DFT results

compound	symmetry	case	expt.	functional	remark	ionization potential [eV]
rock-salt NaBr	Fm-3m	(001) surface, 15.1 Å film	-	HSE06@PBE	-	7.25
NiTeSe	P3m1	(11-20) surface, 3.7 Å film	-	PBEsol	-	4.37
lithium niobite (LiNbO2)	-	(11-20) slab, 5.7-Å-thick slab	-	r2SCAN+D3(BJ)-ATM	-	2.78
GaAlAsSb	Cm	(010) slab, 10.5-Å-thick slab	-	PBE	-	4.85
Mg2CdZnO4	R3m	(11-20) slab, 6.2-Å-thick slab	-	HSE06	-	6.23
rock-salt silver monochloride	Fm-3m	(110) slab, 9.6-Å-thick slab	AgCl (Fm-3m): ionisation energy = 7.55 eV (UPS)	HSE06	-	6.44
Ge2SSe	Pmc21	sheet, 4 layers	Ge2SSe (alloy, Pnma): ionisation energy = 5.6 eV (XPS)	rev-vdW-DF2	doubtful	4.48
zinc-blende CuCl	F-43m	(110) surface, 13.4 Å film	-	PBE+D3(BJ)	doubtful: the cells may differ in a second way, such as a distortion that only some of them made, so their differences needn't come from the stated change	5.04